[GW (G0W0 from PBE)] orthorhombic BaPbHf2O6 [Pmm2], [001]–[010] shear strain: +6.75%: calculated minimum vertical band gap = 4.658 eV
[HSE] tetragonal Pt4CoAl5 [P4/mmm], [001]–[100] shear strain: +4.5%: calculated energy band gap = 0.0 eV
[GGA-PBEsol] trigonal ordered In0.25Ga0.75As0.25Sb0.75 [P3m1], at the lattice parameters of InGa3PSb3: 589 nm reflectivity = 44.83 %, index of refraction at 589 nm = 4.809, optical constant k at λ = 589 nm = 1.058, index of refraction at 193 nm = 0.799, optical constant k at λ = 193 nm = 2.335
[GGA-PBEsol] tetragonal BaNiPdP4 [I-4m2]: bulk modulus B = 107 GPa
[TM] eta-AuSn4 [Ccce], started as Aea2: ΔHf = -0.2 eV per atom [measured: AuSn4 (Aea2): formation enthalpy -39.5 kJ/mol, or -0.0819 eV per atom (by solution calorimetry)]
[r²SCAN] orthorhombic PTO [Amm2]: hole effective mass (harmonic mean over directions) = 0.495 m₀
[GGA-PBEsol] monoclinic FeGaO4 [P21/c], at the lattice parameters of RuGaO4: calculated energy band gap = 0.0 eV
[v2-sregTM] hexagonal CsEuTe2 [P63/mmc], -2.4% uniaxial deformation along [0001]: magnetic moment per atom = 1.5 μB/atom
[sX-LDA] SnSiGe2 [Pmc21] (remark: doubtful: the gap is so narrow that the bands may be crossed or inverted): calculated energy band gap = 0.0 eV
[BEEF-vdW] MnI3 [P63/mcm], spins up-down-up-down: D(E) averaged from about 0.4 eV below to about 0.4 eV above EF = 0.807 states/eV per atom, highest spin moment of any atom = 3.865 μ_B, energy difference ΔE with respect to the FM-initialised solution = 17.99 meV per Mn atom
[r²SCAN] orthorhombic Y4BiSb3 [Cmmm], at a pressure of 2 GPa: lattice constant a = 8.739 Å, unit-cell parameter b = 12.35 Å, cell parameter along the c axis = 4.363 Å, mass per unit volume = 6.556 g/cc, nearest-neighbor distance averaged over all atoms = 3.078 Å, minimum distance from Sb to its nearest neighbors = 3.068 Å
[PET-OMat-S (machine-learned potential)] tetragonal ordered Cd0.25Zn0.75S [I-42m]: mean atomic volume = 22 Å^3/atom
[r²SCAN] trigonal ordered Si0.5Ge0.125Sn0.375 [P3m1], -0.8% isotropic strain within the (0001) plane: strain component in the direction normal to (0001) = 0.307 %
[vdW-DF] monoclinic C2H6Cd [P21/c]: calculated minimum vertical band gap = 4.140 eV
[r²SCAN] cubic WCoSi [F-43m]: lattice constant a = 5.520 Å, mass per unit volume = 10.69 g/cc, nearest-neighbor distance averaged over all atoms = 2.390 Å
[HSE] trigonal Sb3GaN4 [P3m1], at the lattice parameters of In3GaN4: calculated energy band gap = 0.0 eV